At the DFT-PBE level, NbInS2 in P-6m2, #187 shows a ΔH_f of -0.92 eV atom⁻¹.
At the DFT-PBE level, NbWCr2N2 in P4/nmm (P4/nmm order with 0% unlike pairs) shows a ΔH_f of -0.45 eV atom⁻¹.
At the DFT (LDA) level, VMoS3Se in P3m1, #156 (remark: doubtful: it includes the strain energy of another functional's geometry) shows a ΔH_f of -1.13 eV atom⁻¹.
At the DFT-PBE level, SrAg4PBi in R3m, #160 (remark: doubtful: it includes the strain energy of another functional's geometry) shows a ΔH_f of -0.20 eV atom⁻¹.
At the DFT (LDA) level, CsBaBr3 in Pnma, #62 (remark: doubtful: it includes the strain energy of another functional's geometry) shows a ΔH_f of -2.32 eV atom⁻¹.
At the PET-OMAD-S+D3(BJ) (machine-learned potential) level, 2H-tin disulfide in P-3m1, #164 shows a ΔH_f of -0.60 eV atom⁻¹. Experiment gives it a formation enthalpy of -40 kcal/mol (berndtite).
At the DFT-PBEsol level, zirconium diselenide (ZrSe2) in Fm-3m, #225 shows a ΔH_f of -1.05 eV atom⁻¹.
According to SevenNet-0 (machine-learned potential), VW7N8 in P3m1 has a ΔH_f of -0.38 eV atom⁻¹.
At the revPBE level, bismuth vanadate (BiVO4) in Cmmm, #65 shows a ΔH_f of -1.49 eV atom⁻¹.
According to DFT (LDA), nickel orthotellurate (Ni3TeO6) in R3, #146 (remark: doubtful: it includes the strain energy of another functional's geometry) has a ΔH_f of -1.09 eV atom⁻¹. Experiment gives it a formation enthalpy of -1265 kJ/mol (powder, 298 K, transpiration vapour pressure).
At the DFT-r2SCAN level, Ni4PtGe in P-6m2, #187 shows a ΔH_f of -0.07 eV atom⁻¹.
At the MS2 level, VTiSi4 in Amm2, #38 (remark: doubtful: it includes the strain energy of another functional's geometry) shows a ΔH_f of -0.29 eV atom⁻¹.
At the DFT-PBE level, WC in P63mc (remark: doubtful: it includes the strain energy of another functional's geometry) shows a ΔH_f of 0.44 eV atom⁻¹. As measured, WC (simple hexagonal, P-6m2) has a formation enthalpy of -37.5 kJ/mol (298 K).
According to DFT-r2SCAN, Ge3Si2C3 in P3m1, #156 (remark: doubtful: it includes the strain energy of another functional's geometry) has a ΔH_f of 0.43 eV atom⁻¹.
According to MS2, lithium cobalt phosphate (LiCoPO4) in I-4, #82 (remark: doubtful: it includes the strain energy of another functional's geometry) has a ΔH_f of -2.14 eV atom⁻¹.
At the DFT-PBEsol level, CoNi3GeSi in P3m1 shows a ΔH_f of -0.43 eV atom⁻¹.
According to DFT-PBE, TiZr2O6 in Immm, #71 has a ΔH_f of -3.12 eV atom⁻¹.
At the rev-vdW-DF2 level, NbW3Te8 in Pm, #6 shows a ΔH_f of -0.17 eV atom⁻¹.
According to PET-OMAD-S (machine-learned potential), ZrSiC2 in P3m1, #156 has a ΔH_f of -0.05 eV atom⁻¹.
According to PBE+U, Na2Co3TaO8 in P1, #1 has a ΔH_f of -1.88 eV atom⁻¹.
At the DFT-PBEsol level, Ga2AlAs3 in Cm shows a ΔH_f of -0.35 eV atom⁻¹.
At the LAK level, P4As in I4/mmm, #139 (remark: doubtful: it includes the strain energy of another functional's geometry) shows a ΔH_f of 0.65 eV atom⁻¹.
According to PET-OMat-S (machine-learned potential), Hf2ZrTi2N5 in I4/mmm has a ΔH_f of -1.77 eV atom⁻¹.
According to SCAN, Sr2ZrNbO6 in I4/m, #87 (remark: doubtful: it includes the strain energy of another functional's geometry) has a ΔH_f of -3.40 eV atom⁻¹.